Simulation summary

- defect chalcopyrite CdGa2Te4 in I-4: GGA-PBE mean atomic volume 33.7 Å³ per atom [experiment: volume 31.32 Å³/atom (diffraction)]
- TiCoZn2 in Fm-3m, No. 225: r²SCAN formation energy per atom -0.09 eV atom⁻¹
- rock-salt AgCl in Fm-3m: GGA-PBE electron band mass 0.27 mₑ [experiment: electron mass 0.43 m_e]
- NiZrF6 in Fm-3m, No. 225: r²SCAN+rVV10 incompressibility 97 GPa
- AgCu3O2 in R-3m, No. 166: GGA-PBEsol lowest ω_opt(Γ) (< 0 if imaginary) 80.69 cm^-1
- hexagonal lithium phosphide: MACE-MPA-0+D3(BJ) (machine-learned potential) mean atomic volume 13.6 Å³ per atom [experiment: volume 14.63 Å³/atom (167 K, diffraction)]
- AgNSe2 in Imm2, No. 44: optB88-vdW DOS near EF (about ±0.2 eV) 0.474 states/eV per atom, ⟨vF⟩ 4.679 10⁵ m/s
- TiSiO4 (titanium orthosilicate) in P63, No. 173: GGA-PBEsol ρ 1.880 g cm⁻³, mean nearest-neighbour (NN) spacing 1.655 Å, lattice parameter a 5.594 Å
- C15 TiCo2 in Fd-3m, No. 227: PET-OMat-S (machine-learned potential) lowest ω_opt(Γ) (< 0 if imaginary) 53.09 cm^-1
- Ti2Ta2NbCo5 in P4/mmm, No. 123, biaxially strained by +3% in the (110) plane: GGA-PBEsol (remark: doubtful) first-shell Co bond distance (max.) 3.157 Å
- Ba3SrMo4O16 in P1, No. 1, biaxially strained by -0.75% in the (010) plane: GGA-PBEsol harmonic average of the effective mass of holes over crystal directions 3.025 mₑ, ΔE vs. the undeformed cell 0.616 meV per atom, average in-plane normal stress (+ tensile, − compressive) -0.834 GPa
- Si3Ge8C in Pm: PET-OMat-S (machine-learned potential) elastic Debye temperature θD 391.8 K
- SnCd3Se2Te2 in P4mm, No. 99: rev-vdW-DF2 DOS near EF (about ±0.2 eV) 0.277 states/eV per atom
- LaCoO3 in Imma, -3% biaxial strain in the (010) plane: r²SCAN net magnetization 0.29 μ_B/atom [experiment: LaCoO3 (perovskite, pseudocubic): saturation moment per atom 0.7 μB (10 K, per Co, at 25 kOe in plane; epitaxial film, tensile-strained on SrTiO3/Si(100), SQUID magnetometry)]
- CaSrSn2O6 in P4/mmm: GGA-PBEsol electron band mass 0.21 mₑ
- MnC2O6 in P21/c, No. 14, treated as non-magnetic: r²SCAN+D3(BJ) mean atomic volume 13.1 Å³ per atom [experiment: MnC2O6 (C2/c): volume 14.68 Å³/atom (diffraction)]
- antifluorite distrontium silicide: BLYP+D3(BJ) Poisson's ratio (Hill) 0.268, longitudinal sound velocity vl (polycrystalline) 4.108 km s⁻¹, isotropic aggregate VS 2.312 km s⁻¹, elastic Debye temperature θD 233.0 K
- ZrSiC2 in P3m1, No. 156, ε_biax = +1.6% in the (0001) plane, all other strains zero: r²SCAN+D3(BJ)-ATM (remark: doubtful) mean electronic dielectric constant ε∞ 12.45, orientationally averaged refractive index in the long-wavelength limit 3.529
- NiPt in R-3m, No. 166, -1.2% [0001] uniaxial strain: DFT-LDA net magnetization 0.44 μ_B/atom [experiment: unstrained Ni0.5Pt0.5 (alloy, Fm-3m): saturation moment per atom 0.22 μB (average moment per atom)]
- PtCo3Ge2Si2 in Pm, No. 6, P = 12 GPa: DFT-LDA (remark: doubtful: the average over energy may be far from the value at the Fermi level itself, and can even change the other way) DOS near EF (about ±0.2 eV) 0.361 states/eV per atom
- YScIn2O6 in R3, No. 146: mBJ electron band mass 0.46 mₑ
- Pb2SnTiO6 in R3m, No. 160: MACE-MPA-0 (machine-learned potential) (remark: without LO-TO splitting) highest phonon wavenumber at q = 0 (without LO–TO splitting) 720 cm^-1
- ZnMnAs in P4/nmm: r²SCAN mean atomic volume 18.1 Å³ per atom
- Sr2CoMnO5 in P4/mmm, +2.4% uniaxial strain along [001]: GGA-PBE DOS near EF (about ±0.2 eV) 0.663 states/eV per atom, spin polarization near the Fermi level -77.49 %, largest atomic spin magnetic moment 2.973 μ_B, ΔE vs. the undeformed cell 4.174 meV per atom, stress along the uniaxial loading direction (positive for tension) 4.418 GPa
- Ga2Al3P2As3 in Cm, No. 8: r²SCAN harmonic average of the effective mass of holes over crystal directions 0.254 mₑ
- GaAlNSb in R3m, No. 160: rev-vdW-DF2 formation energy per atom -0.16 eV atom⁻¹
- B2 potassium chloride: PBEsol+D3 formation energy per atom -2.08 eV atom⁻¹ [experiment: KCl (sylvite, Fm-3m): formation enthalpy -435.9 kJ/mol (298 K)]
- BaSrSnZrO6 in Pmmm, No. 47: GGA-PBE calculated minimum direct band gap 3.682 eV
- Sn2GeC in I212121, No. 24, biaxially strained by +1.2% in the (001) plane: GGA-PBEsol ΔE vs. the undeformed cell 1.756 meV per atom, average in-plane normal stress (+ tensile, − compressive) 1.188 GPa
- Fe6CoPt5 in P4/mmm: GGA-PBE (remark: doubtful: it includes the strain energy of another functional's geometry) formation energy per atom -0.19 eV atom⁻¹
- Pb3ZrHf2O9 in P4/mmm, No. 123, P = 10 GPa: DFT-LDA lattice parameter a 4.025 Å, c 12.08 Å, ρ 10.30 g cm⁻³, mean nearest-neighbour (NN) spacing 2.176 Å, d_min(Zr–first shell) 2.013 Å, first-shell Zr bond distance (max.) 2.030 Å
- TiSiC2 in R3m, No. 160, -1% [0001] uniaxial strain: GGA-PBE lowest ω_opt(Γ) (< 0 if imaginary) 171.7 cm^-1